We ran HSE06 on Cs₄AuHCl₂ in P2/m (remark: without LO-TO splitting) and found that its highest phonon wavenumber at q = 0 (without LO–TO splitting) is 395 cm-1.

We ran HSE06 on Al2Cu2S2TeSe in Cm (on the lattice of Sc2Cu2S2TeSe) and found that its softest optical mode frequency at q = 0 (negative if unstable) is -43.31 cm-1.

We ran AM05 on V₃Mo₂ in R-3m and found that its V/N is 13.8 A^3/atom.

When Li₂BaCaSb₂ in P-3m1 is calculated with vdW-DF3-opt2, the softest optical mode frequency at q = 0 (negative if unstable) is 72.44 cm-1.

We ran r2SCAN+rVV10 on Ca2Pt2CoNiP4 in C222 and found that its magnetization M is 0.18 μB/atom.

When YNi2Zn in R-3m is calculated with BLYP, the mean density of states in a window of roughly ±0.2 eV centred on EF is 0.604 states/eV per atom and the average Fermi velocity is 3.992 10⁵ m/s.

We ran vdW-DF3-opt2 on Li₃SbSe₃S in Cm (remark: doubtful) and found that its hole effective mass mh* harmonically averaged over directions is 0.637 m₀.

We ran PBEsol on OsB in P-6m2 and found that its 300 K lattice-scattering resistivity in the basal plane is 6.315 μΩ-cm, its phonon-limited electrical resistivity ρc at 300 K is 12.37 μΩ-cm, its EPC constant λ is 0.296 and its 300 K electron mean free path is 13.57 nm.

We ran GW (G0W0@PBE) on Na₂LiWO₃F₃ in R3 and found that its theoretical Eg is 7.63 eV.

When TaW₂Mo₃ in P4/mmm is calculated with HSE06, the mean density of states in a window of roughly ±0.2 eV centred on EF is 0.380 states/eV per atom, the Voigt–Reuss–Hill shear modulus is 139.4 GPa, the isotropic Young's modulus in the Voigt–Reuss–Hill (VRH) scheme is 360.4 GPa, the elastic stiffness c11 is 533.4 GPa, the elastic stiffness c12 is 172.8 GPa and the elastic stiffness c13 is 170.6 GPa.

We ran MACE-MPA-0 (machine-learned potential) on ZrNbCB in P4/mmm and found that its bulk modulus B is 246 GPa.

When Co2FeSi in Fm-3m (+2.25% biaxial strain in the (001) plane, other dimensions held) is calculated with PBEsol+DMFT, the theoretical Eg is 0.00 eV.

When K₂LiI₂Br in Immm is calculated with PET-OMat-S (machine-learned potential), the V/N is 37.9 A^3/atom.

When MgHg₃SeTe₃ in R3m ((0001)-plane biaxial strain: -0.8%) is calculated with r2SCAN+D3(BJ)-ATM, the V/N is 32.8 A^3/atom.

When Mg₂Cd₃S₃Se₂ in R3m is calculated with HSE06, the theoretical Eg is 1.91 eV.

When Na₃ClF₂ in P-3m1 is calculated with PET-MAD-S 1.6 (machine-learned potential), the Voigt–Reuss–Hill shear modulus is 24.82 GPa, the isotropic Young's modulus in the Voigt–Reuss–Hill (VRH) scheme is 61.93 GPa, the elastic stiffness c11 is 72.25 GPa, the elastic stiffness c12 is 25.57 GPa, the elastic stiffness c13 is 27.18 GPa and the elastic stiffness c33 is 63.68 GPa.

When PdNiO₂ in R-3m ((0001)-plane biaxial strain: +0.5%) is calculated with MACE-MPA-0 (machine-learned potential), the softest optical mode frequency at q = 0 (negative if unstable) is 110.7 cm-1.

We ran AM05 on VWSi₂C₄ in P3m1 and found that its V/N is 11.0 A^3/atom.

In experiments on MgZnO2 (alloy, P63mc), the band gap is 4.5 eV (film). We ran HSE06 on MgZnO₂ in Pmmn (under 12 GPa) and found that its theoretical direct band gap is 5.250 eV.

We ran r2SCAN on SiGeO₄ in P1 and found that its softest optical mode frequency at q = 0 (negative if unstable) is 64.99 cm-1.

When AlGa3C2O2 in Fmm2 is calculated with HSE06, the highest Γ-point phonon frequency of the simulation cell is 789.6 cm-1 and the formation energy referenced to the P-4m2 phases of Al₂CO and Ga₂CO is -10.47 meV per atom.

When ZrRh2Zn in Fm-3m is calculated with HSEsol+SOC, the theoretical Eg is 0.00 eV.

We ran PBEsol on CoIrGe₂ in Pmn2₁ (remark: without LO-TO splitting) and found that its highest phonon wavenumber at q = 0 (without LO–TO splitting) is 287 cm-1.

We ran HISS on Mg₂RuInGa₂ in C2/m and found that its theoretical Eg is 0.00 eV.

We ran PBEsol on Y₂TeSeF₂ in C2/m (remark: doubtful) and found that its electron effective mass m* is 0.45 m₀.

When La₂SnN in R-3m is calculated with PBEsol, the bulk modulus B is 76 GPa.

When Li₂MgGeSe₂S₂ in C2 is calculated with GAM (remark: doubtful: it includes the strain energy of another functional's geometry), the formation energy referenced to the I-4 phases of Li₂MgGeS₄ and Li₂MgGeSe₄ is 7.737 meV per atom.

When HgSe (F-43m) is measured, the formation enthalpy is -10.4 kcal/mol, or -0.225 eV/atom (298 K). When HgSe in P42/mnm is calculated with MACE-MPA-0 (machine-learned potential), the ΔEf is -0.18 eV atom⁻¹.

We ran PET-OMAD-S (machine-learned potential) on IrCu₅ in R32 (remark: without LO-TO splitting) and found that its highest phonon wavenumber at q = 0 (without LO–TO splitting) is 251 cm-1.

We ran PBEsol on In₄C₂SSe in I-4 and found that its bulk modulus B is 83 GPa.

We ran TASK on Hf₂ZrS₄Se₂ in P3m1 and found that its hole effective mass mh* harmonically averaged over directions is 0.372 m₀.

When SiGeS₂Se₂ in P-3m1 is calculated with r2SCAN+rVV10, the bulk modulus B is 41 GPa.